| formula | space group | case | method | remark | result | expt. |
|---|---|---|---|---|---|---|
| Cd3SeTe2 | I-4m2, #119 | - | HSE06@PBE | - | computed maximum gap around the Fermi energy 1.398 eV; computed energy separation between the highest filled and lowest empty states 1.398 eV | - |
| NaBiF4 | R-3m | - | DFT-PBE | - | computed maximum gap around the Fermi energy 4.531 eV; computed energy separation between the highest filled and lowest empty states 4.531 eV | - |
| CaCH2O3Cl | C2/m, #12 | - | HSE06@PBE | - | computed maximum gap around the Fermi energy 5.294 eV; computed energy separation between the highest filled and lowest empty states 5.294 eV | - |
| PdP2 | C2/c | Si substituting for P, 6.25% Si | DFT-PBEsol | - | computed maximum gap around the Fermi energy 0.218 eV; computed energy separation between the highest filled and lowest empty states 0.000 eV | undoped PdP2 (C2/c): band gap = 0.65 eV |
| TiSiO4 | C2 | Ta substituting for Ti, 1 in 6 | DFT-PBE | - | computed maximum gap around the Fermi energy 3.755 eV; computed energy separation between the highest filled and lowest empty states 0.000 eV | - |
| Ga2BiSe4 | P4/nnc, #126 | - | DFT-r2SCAN | - | computed maximum gap around the Fermi energy 2.366 eV; computed energy separation between the highest filled and lowest empty states 2.366 eV | - |
| CdHgCa2S4 | P3m1 | P substituting for S (next to 1 Ca and 3 Cd), 1 in 16 | PBE0@PBE | doubtful | computed maximum gap around the Fermi energy 1.842 eV | - |
| NaCl | - | - | vdW-DF | - | computed maximum gap around the Fermi energy 5.347 eV; computed energy separation between the highest filled and lowest empty states 5.347 eV | band gap = 9.1 eV |
| ordered MoS1.5Se0.5 | P3m1, #156 | Se-site P (P(Se)), 1 out of 4 | rSCAN | - | computed maximum gap around the Fermi energy 0.438 eV; computed energy separation between the highest filled and lowest empty states 0.000 eV | MoS1.5Se0.5 (alloy, P63/mmc): optical gap = 1.79 eV (1 layer, photoluminescence) |
| cubic KSF | Fm-3m | substitutional Rb on the K site, 1 in 8 | DFT-PBEsol | - | computed maximum gap around the Fermi energy 7.535 eV; computed energy separation between the highest filled and lowest empty states 7.535 eV | undoped K2SiF6 (Fm-3m): optical gap = 9.6 eV (powder, 7.3 K, exciton peak in synchrotron VUV luminescence excitation spectrum) |
| ordered Sc0.8In0.2N | C2/m, #12 | N-site O (O(N)) (next to 6 Sc), 1 out of 15 | DFT-PBE | - | computed maximum gap around the Fermi energy 0.893 eV; computed energy separation between the highest filled and lowest empty states 0.000 eV | - |
| MoSSe | P-6m2, #187 | - | PBE0 | - | computed maximum gap around the Fermi energy 1.799 eV; computed energy separation between the highest filled and lowest empty states 1.799 eV | MoSSe (P3m1): optical gap = 1.78 eV (film, 1 layer, 0 K, photoluminescence of the neutral exciton) |
| InGa2P2As | P3m1 | S substituting for P (next to 4 Ga), 1 in 8 | DFT-HSE06 | - | computed maximum gap around the Fermi energy 1.041 eV; computed energy separation between the highest filled and lowest empty states 0.000 eV | - |
| ordered Sn0.5Ge0.5O2 | Cmmm, #65 | - | PBE0 | - | computed maximum gap around the Fermi energy 3.531 eV; computed energy separation between the highest filled and lowest empty states 3.531 eV | - |
| InAl2Sb3 | P3m1, #156 | neutral In on the Sb site (In(Sb)) (next to 3 Al and 1 In), 24-atom supercell | PBEsol+D3 | doubtful | computed maximum gap around the Fermi energy 0.449 eV | - |
| Ni4TiGeO8 | F-43m | - | DFT-HSE06 | not the ground state | computed maximum gap around the Fermi energy 3.680 eV; computed energy separation between the highest filled and lowest empty states 3.680 eV; maximum local spin moment 1.694 μB | - |